Computed values

When Cr5NiSe8 in P2/m is calculated with r²SCAN, the calculated VBM–CBM gap is 0.0 eV.

We ran SCAN on ZrTi2Mo in P4/mmm and found that its average volume per atom is 18 Å³/atom.

When FrKMnF5 in Pmmm (+5.4% shear, axes [001] and [100]) is calculated with HSE, the highest spin magnetic moment among all atomic sites is 3.461 Bohr magnetons, the energy difference ΔE with respect to the unstrained lattice is 2.343 meV/atom and the shearing stress is 0.678 GPa.

We ran PBEsol+D3(BJ) on rocksalt lithium hydride and found that its average volume per atom is 7 Å³/atom. As measured, LiH (Fm-3m) has a volume of 8.16 Å³/atom (diffraction).

When Na2PtO3 in C2/m is calculated with GGA-PBEsol, the electron band mass is 1.18 m0.

We ran GGA-PBEsol on In5N3As2 in R3m and found that its average volume per atom is 20 Å³/atom.

When ZrTaReMoS8 in Pmm2 is calculated with HSE12s, the calculated VBM–CBM gap is 0.0 eV.

We ran LDA on PbSi5Ge6 in C222 and found that its average volume per atom is 22 Å³/atom.

When TaWSSe3 in P-3m1 (at 8 gigapascals) is calculated with MN12-SX, the density of states within about 0.4 eV of the Fermi energy is 0.264 states/eV per atom.

We ran PBE0 on Sr2LuInTe4 in Imma (ordered, space group C2/m, 46% unlike pairs) (remark: doubtful: it includes the strain energy of another functional's geometry) and found that its energy relative to the P2/m ordering with 46% unlike pairs is 3.301 meV/atom.

We ran SCAN+rVV10 on WPtGe in Pnma (same cell size and shape as TiPtGe) and found that its density of states within about 0.4 eV of the Fermi energy is 0.479 states/eV per atom.

We ran r²SCAN on MgSiAsP in P1 (ordered, space group P1, 58% unlike pairs) and found that its harmonic mean of the directional hole effective masses is 0.331 m0 and its total-energy difference E − E(ordered I212121) is -0.396 meV/atom.

When Y2Cu4As5 in I4/mmm (ε_[110] = -0.8%, uniaxial) is calculated with HISS, the density of states within about 0.4 eV of the Fermi energy is 0.232 states/eV per atom.

We ran r²SCAN on Hf7Mo in I4/mmm and found that its density of states within about 0.2 eV of the Fermi energy is 1.451 states/eV per atom.

When Gd2Fe2O3Se2 in I4/mmm is calculated with HSE, the magnetization M is 2.4 μ_B/atom.

We ran OFR2 on K2MnFCl4 in P4/mmm and found that its density of states within about 0.2 eV of the Fermi energy is 0.284 states/eV per atom, its spin polarization around the Fermi energy is 100 % and its highest spin magnetic moment among all atomic sites is 3.777 Bohr magnetons.